First-principles data

formula  space group  system  lab value  functional  V/N [Å^3/atom]
Li6AsBi  P-6m2  -  -  DFT-LDA  17.5
Ba4TeSI2  P-1  -  -  MACE-MPA-0 (machine-learned potential)  40.6
β-HgS  -  uniaxially strained by -3.6% along [111]  unstrained HgS (F-43m): volume 25.05 Å³/atom (diffraction)  PET-OMat-S+D3(BJ) (machine-learned potential)  25.6
Ag2TcFCl5  I4mm  -  -  r²SCAN  23.4
ScCr2AlO6  R3  +1.6% uniaxial strain along [0001]  -  rigid-ion Morse (force field)  10.0
Pd8TeSe  C2  (001) biaxial strain, ε = +2%  -  GGA-PBEsol  15.8
cubic perovskite SrFeO3  Pm-3m  -  -  r²SCAN  11.3
Ag3CuSe2  R32  -0.5% biaxial strain in the (11-20) plane  -  r²SCAN  21.2
iron silver oxide (FeAgO4)  I-4  (100) biaxial strain, ε = +0.8%  -  MACE-MPA-0 (machine-learned potential)  16.2
LiH3N3C3O3Cl  R3m  -  volume 11.57 Å³/atom (298 K, diffraction)  r²SCAN  11.5
In7P4Sb3  R3m  -  -  MACE-MPA-0 (machine-learned potential)  30.4
Hf2Nb3MoC4  P3m1  -  -  rMS-RPBEl  13.7
Cd-Al compound Cd8Al  I4/mmm  -  -  mBEEF  21.2
cubic perovskite BaNbO3  Pm-3m  -  volume 13.18 Å³/atom (diffraction)  GGA-PBEsol  13.5
InBiSb2S3Te3  Pm  -  -  rev-vdW-DF2  28.7
YPt3Ge  P4mm  -  -  optB88-vdW  19.1
Au2PdIn  I4/mmm  -  -  SevenNet-l3i5 (machine-learned potential)  18.2
ruthenium palladium arsenide (RuPdAs)  F-43m  -  -  r²SCAN  15.8
Ag-In compound Ag3In2  P-3m1  -  -  WC  20.5
Sc-Co-Rh-Sn compound Sc4CoRh5Sn4  Pm  -  -  GGA-PBEsol  17.5
HfTa2NbC3  R3m  -  -  r²SCAN  12.8
lanthanum lutetium oxide (LaLu2O4)  Cmcm  -  -  HSE  14.1
LaZr  Pm-3m  -  -  r²SCAN+SOC  28.4
Fe-Co-Mn-Ni compound Fe3CoMnNi  P4mm  -  -  GGA-PBEsol  10.9
magnesium ruthenium cobalt carbide (MgRuCo2C)  P4/mmm  (001) biaxial strain, ε = -1.5%  -  GGA-PBEsol  11.1
ScMn2Al4  I4/mmm  -  -  GGA-PBEsol  14.7
Hf3Pd2Al3  P-62m  -  -  r²SCAN  18.2
TiO2(B)  C2/m  uniaxially strained by +0.5% along [100]  unstrained TiO2 (P42/mnm): volume 10.41 Å³/atom (diffraction)  CHGNet 0.3.0 (machine-learned potential)  12.3
PbCd5S4Se2  P3m1  -  -  PET-OMat-S (machine-learned potential)  28.7
potassium lead bromide (K2PbBr4)  C2/m  -  -  PET-MAD-S 1.6 (machine-learned potential)  36.3
tungsten gallium phosphide (WGaP)  C2  (001) biaxial strain, ε = +1.5%  -  r²SCAN  14.7
MgHg3SeTe3  P3m1  -  -  HSE  33.5